Simulation summary

Calculations on cubic AlCZr3 (Pm-3m) with N12 yield a V/N of 17.9 Å3/atom.

Calculations on hexagonal CdN2W (P6_3mc) with r2SCAN+SOC yield a V/N of 12.0 Å3/atom.

With HSE, we obtain for rhombohedral B7N6Sb (R3m) a V/N of 7.6 Å3/atom.

With SG4, we obtain for tetragonal Ru2Sc3Tl (P4/mmm) a V/N of 18.1 Å3/atom.

With rev-vdW-DF2, we obtain for rhombohedral HfSe2 (R-3m) a V/N of 25.9 Å3/atom.

With GGA-PBEsol, we obtain for rhombohedral Br6SrTh (R-3) (-2% biaxial strain in the (0001) plane) a V/N of 35.8 Å3/atom.

With MACE-MPA-0 (machine-learned potential), we obtain for orthorhombic CuKS (Cmcm) a V/N of 22.5 Å3/atom.

Calculations on LiSnAs (R-3m) with LAK yield a V/N of 24.3 Å3/atom.

Calculations on BaMg2AgGe (I4mm) with r²SCAN yield a V/N of 25.6 Å3/atom.

Calculations on monoclinic O4WY (C2/c) with MACE-MPA-0 (machine-learned potential) yield a V/N of 12.7 Å3/atom.

Calculations on orthorhombic Na2Rb2Se4Ti (C222) with GGA-PBEsol yield a V/N of 33.7 Å3/atom.

Calculations on Pb2AlTaO6 (Fm-3m) with SevenNet-l3i5 (machine-learned potential) yield a V/N of 12.4 Å3/atom.

Calculations on triclinic S8SnTa2Ti (P-1) with rVV10 yield a V/N of 21.5 Å3/atom.

With PET-OMat-S (machine-learned potential), we obtain for hexagonal CoS3Ti2 (P6_322) (remark: not the ground state) a V/N of 14.8 Å3/atom.

With MS0, we obtain for tetragonal Cd4S5Sn (I4/mmm) (at 1 GPa) a V/N of 21.0 Å3/atom.

With HSEsol, we obtain for AlPt5P (P4/mmm) a V/N of 14.5 Å3/atom.

With SCAN+rVV10, we obtain for trigonal Se4Te2Zr3 (P-3m1) a V/N of 27.5 Å3/atom.

Calculations on tetragonal NbNi2Si2 (I4/mmm) with MACE-MPA-0 (machine-learned potential) yield a V/N of 12.9 Å3/atom.

When unstrained Li2O (Fm-3m) is measured, the volume is 8.18 Å³/atom (diffraction). With r²SCAN, we obtain for Li2O (Fm-3m) (+2.4% uniaxial strain along [110]) a V/N of 8.1 Å3/atom.

With SevenNet-l3i5 (machine-learned potential), we obtain for tetragonal As6Hf4PbSn (I-42m) a V/N of 20.3 Å3/atom.

With HSE, we obtain for SnSbAsO6 (P312) a V/N of 13.4 Å3/atom.

With PET-OMAD-S (machine-learned potential), we obtain for tetragonal SeSi2TeZr2 (P4mm) (+1% biaxial strain in the (110) plane) a V/N of 19.8 Å3/atom.

With GGA-PBEsol, we obtain for tetragonal ordered Ga0.5Al0.5P (I-42d) a V/N of 20.3 Å3/atom.

With PET-OMAD-S (machine-learned potential), we obtain for tetragonal Ba2FInO3 (P4/nmm) a V/N of 17.2 Å3/atom.